Simulation summary

With r2SCAN meta-GGA, we obtain for orthorhombic NbCoB2 (No. 62) a median-to-maximum ratio of the plasma frequencies along the three principal axes of 0.93, a flat-surface solar absorptance of 43 %, a daylight transmittance at a film thickness of 200 nm of 0.00 %, a −ε′/ε″ (555 nm) of 0.00, a 555 nm reflectivity of 52 % and a difference in %R between polarizations (λ = 555 nm) of 6 points.
Experimentally, Gd2Sn2O7 (Fd-3m) has a highest zone-centre phonon of 741 cm⁻¹ (Raman). With HSE06 hybrid DFT, we obtain for Gd2Sn2O7 (Fd-3m) a highest Γ-point phonon frequency without LO–TO splitting (HSE06) of 744 1/cm, a HSE06 Raman efficiency of the most intense line above 50 cm⁻¹ of 89.4 10⁻⁹ per cm and steradian, a sum of HSE06 scattering efficiencies of all Raman peaks above 50 cm⁻¹ excluding longitudinal optical phonons of 237.0 10⁻⁹ per cm and steradian and an area of the dominant Raman line normalised to that of the whole spectrum, from the HSE06 hybrid functional of 38 %.
Experimentally, NiPtF6 (R-3) has a volume of 12.00 Å³/atom (diffraction). With r2SCAN meta-GGA, we obtain for rhombohedral NiPtF6 (No. 148) an atomic volume of 11.9 Å³/atom.
With Boltzmann equation in r2SCAN, we obtain for tetragonal SrTe2 (No. 140) a Wigner coherence term as a fraction of the total lattice thermal conductivity at 300 K (r2SCAN, Boltzmann transport) of 5.67 %, a lattice thermal conductivity anisotropy κ_max/κ_min at 300 K (r2SCAN) of 1.19, a κ_lat along the lowest-conductivity axis (T = 300 K, r²SCAN) of 1.49 W/(m·K), an average frequency-normalised phonon broadening at 300 K at the r2SCAN level of 2.5 % and a direction-averaged lattice contribution to the thermal conductivity at 300 K from Boltzmann transport theory at the r2SCAN level of 1.69 W/(m·K).